## Ti (P6/mmm), at 8 GPa
DFT-r2SCAN results
V/N: 16 Å³/atom
expt.: Ti (P63/mmc) at ambient pressure: volume = 17.64 Å³/atom (diffraction)

## WAl5 (P6322)
DFT-PBE results
V/N: 15 Å³/atom

## Co3NiSi8 (R-3m)
MACE-MPA-0 (machine-learned potential) results
V/N: 13 Å³/atom

## CuInSe2 (R3m), -1% [11-20] uniaxial strain
PET-OMat-S (machine-learned potential) results
V/N: 25 Å³/atom
expt.: unstrained CuInSe2 (I-42d): volume = 24.24 Å³/atom (diffraction)

## Rh3MnO6 (Cmmm)
PBE+U results
V/N: 11 Å³/atom

## Mg2ZnCdO4 (P-4m2), -2% uniaxial strain along [110]
RPBE results
V/N: 14 Å³/atom

## AgCu2Al (F-43m), 6 GPa
DFT-PBE results
V/N: 13 Å³/atom

## MnCoF4 (Cmm2)
MACE-MPA-0 (machine-learned potential) results
V/N: 13 Å³/atom

## AgCrMo3O8 (Cm)
PBE+U results
V/N: 13 Å³/atom

## Pt2GeSi (Pm)
DFT-PBEsol results
V/N: 16 Å³/atom

## Ca5Ga2As6 (Pbam), (100) in-plane biaxial strain of -2.4%
DFT-PBEsol results
V/N: 23 Å³/atom
expt.: unstrained Ca5Ga2As6 (Pbam): volume = 23.90 Å³/atom (diffraction)

## PdNi3 (Cmmm), +1% [001] uniaxial strain
MEAM (force field) results
V/N: 12 Å³/atom

## HfZr3N4 (P-6m2), (0001) in-plane biaxial strain of -1.5%
PET-OMat-S (machine-learned potential) results
V/N: 12 Å³/atom

## Ba2FeNbO6 (P4/mmm)
CHGNet 0.3.0 (machine-learned potential) results
remark: not the ground state
V/N: 14 Å³/atom

## BiAlO3 (R3m)
SevenNet-0 (machine-learned potential) results
V/N: 11 Å³/atom

## TiPdGe (P4/nmm)
DFT-PBEsol results
V/N: 16 Å³/atom
expt.: TiPdGe (P-62m): volume = 15.52 Å³/atom (293 K, diffraction)

## Cr4Zr2Si5 (Ibam)
DFT-PBE results
V/N: 14 Å³/atom
expt.: volume = 13.99 Å³/atom (diffraction)

## IrCo2 (Immm), (010) in-plane biaxial strain of +3%
PET-OMat-S (machine-learned potential) results
V/N: 12 Å³/atom

## InAlN2 (I-42d)
PBEsol+D3(BJ) results
V/N: 13 Å³/atom

## ScGe2SbSe5 (P3m1), -3% [1-100] uniaxial strain
DFT (LDA) results
V/N: 23 Å³/atom

## Tl2Y2S3O (Pm), +1% biaxial strain in the (001) plane
DFT-PBEsol results
V/N: 24 Å³/atom

## HfZrSe4 (P21/m)
DFT-PBE results
V/N: 24 Å³/atom

## CaMn2F10 (C2)
PBE+U results
V/N: 15 Å³/atom

## AgInSe2 (R-3m), +1.6% [1-100] uniaxial strain
optB88-vdW results
V/N: 24 Å³/atom
expt.: unstrained AgInSe2 (I-42d): volume = 27.27 Å³/atom (diffraction)